| compound | symmetry | method | remark | result | lab value |
|---|---|---|---|---|---|
| tetragonal K2FeGeTe4 | I-42m | r2SCAN meta-GGA | - | E_form -0.59 eV per atom | - |
| Ca4CoO5 | P21/m | r2SCAN meta-GGA | - | volume per atom 13.1 Å3/atom | - |
| orthorhombic RbRu2O5(OH) | Imm2 | r2SCAN+rVV10 | - | E_form -1.11 eV per atom | - |
| LaCrO4Cl | C2/m | G₀W₀@HSE06 | - | lowest direct QP gap from one-shot GW starting from HSE06 4.76 eV; minimum direct gap minus fundamental gap (G0W0 on HSE06) 0.37 eV | - |
| tetragonal Sr2CoGa2O7 | P-421m | r2SCAN meta-GGA | - | volume per atom 14.7 Å3/atom | - |
| cubic IrSI | F-43m | r2SCAN+D3 | - | ρ 7.67 g/cm3 | - |
| trigonal Sc3Be4Ge2 | P-3m1 | r2SCAN meta-GGA | - | net magnetic moment μ 0.00 Bohr magnetons per atom | - |
| tetragonal Ba4Ti2O5Cl4 | P4/mmm | r2SCAN+U | - | E_form -3.02 eV per atom | - |
| doubly ordered perovskite NaYNiWO6 | - | r2SCAN+U | - | calculated direct gap Eg^dir 3.49 eV | - |
| monoclinic Ra2SbSe | C2/m | r2SCAN meta-GGA | - | volume per atom 42.2 Å3/atom | - |
| rhombohedral MgTiBr4 | R-3m | r2SCAN+rVV10 | - | volume per atom 26.3 Å3/atom | - |
| orthorhombic PtCuB | Fddd | r2SCAN meta-GGA | - | E_form -0.06 eV per atom | - |
| tetragonal ScCoC2 | P4/nmm | r2SCAN meta-GGA | - | compression modulus 216 GPa | - |
| monoclinic Na2MgMn3Cl11 | Cm | r2SCAN+U | the magnetic order is undecided | maximum local moment m_max 4.37 Bohr magnetons; volume magnetization μ0M 0.40 T; FM stabilisation energy against the most favourable competing order 0.0 meV per magnetic atom | - |
| NdMg2Si2 | P4/mmm | DFT (PBE) | - | E_form -0.44 eV per atom | - |
| rhombohedral Na2UTiO6 | R3 | HSE06 hybrid DFT | - | calculated VBM–CBM gap 4.05 eV | - |
| cubic Tm2MgO4 | Fd-3m | HSE06 hybrid DFT | 4f levels left out | calculated VBM–CBM gap 5.77 eV | - |
| triclinic Cr7Se9Cl3 | P1 | r2SCAN meta-GGA | - | maximum local moment m_max 3.06 Bohr magnetons; FM stabilisation energy against the most favourable competing order 5 meV per magnetic atom | - |
| tetragonal ordered Rb0.5Na0.5MgH3 | P4/mmm | r2SCANh | - | volume per atom 12.5 Å3/atom | - |
| triclinic Ag2Hg3S4 | P-1 | r2SCAN+rVV10 | - | calculated VBM–CBM gap 0.77 eV | - |
| tetragonal Pd5Pt2Pb | P4/mmm | DFT (PBE) | - | volume per atom 16.3 Å3/atom | - |
| tetragonal Cr2MnB2 | P4/mbm | DFT (PBE) | - | maximum local moment m_max 1.47 Bohr magnetons; volume magnetization μ0M 0.00 T; absolute value of the spin polarization at EF 0.0 %; FM stabilisation energy against the most favourable competing order -51 meV per magnetic atom | - |
| hexagonal GdIr3B2 | P6/mmm | r2SCAN meta-GGA | the magnetic order is undecided | maximum local moment m_max 7.18 Bohr magnetons; volume magnetization μ0M 1.06 T; absolute value of the spin polarization at EF 10 %; FM stabilisation energy against the most favourable competing order 2 meV per magnetic atom | - |
| SiO2 | I-43m | r2SCAN meta-GGA | - | compression modulus 20 GPa | SiO2 (amorphous): bulk modulus = 36.5 GPa (isothermal) |
| Chevrel-phase CuMo3S4 | P-1 | r2SCAN+rVV10 | - | net magnetic moment μ 0.00 Bohr magnetons per atom | - |
| tetragonal Cs4PdAu2 | I-42d | DFT (PBE) | - | volume per atom 46.5 Å3/atom | - |
| hexagonal LuRu3Si2 | P6/mmm | r2SCAN meta-GGA | - | maximum local moment m_max 0.33 Bohr magnetons; volume magnetization μ0M 0.12 T; absolute value of the spin polarization at EF 20 %; FM stabilisation energy against the most favourable competing order 3 meV per magnetic atom | - |
| Cs2RbAu3As2 | R-3m | r2SCAN+rVV10 | - | calculated direct gap Eg^dir 1.71 eV | - |
| triclinic CoRuF6 | P-1 | r2SCAN+U | - | ρ 4.54 g/cm3; formation energy with respect to competing phases -36 meV atom⁻¹ | - |
| orthorhombic Cs2TaSbTe2 | Cmcm | DFT (PBE) | - | E_form -0.51 eV per atom | - |
| Li4MgNiSn2 | R3m | r2SCAN meta-GGA | - | ρ 4.44 g/cm3; formation energy with respect to competing phases 17 meV atom⁻¹; cohesive energy per atom 2.76 eV per atom; total density of states (TDOS) at EF 0.33 per eV per atom | - |
| chalcopyrite CuBS2 | - | HSEsol | - | calculated direct gap Eg^dir 2.64 eV; ρ 4.17 g/cm3; formation energy with respect to competing phases -86 meV atom⁻¹ | band gap = 3.61 eV (powder, UV-Vis diffuse reflectance) |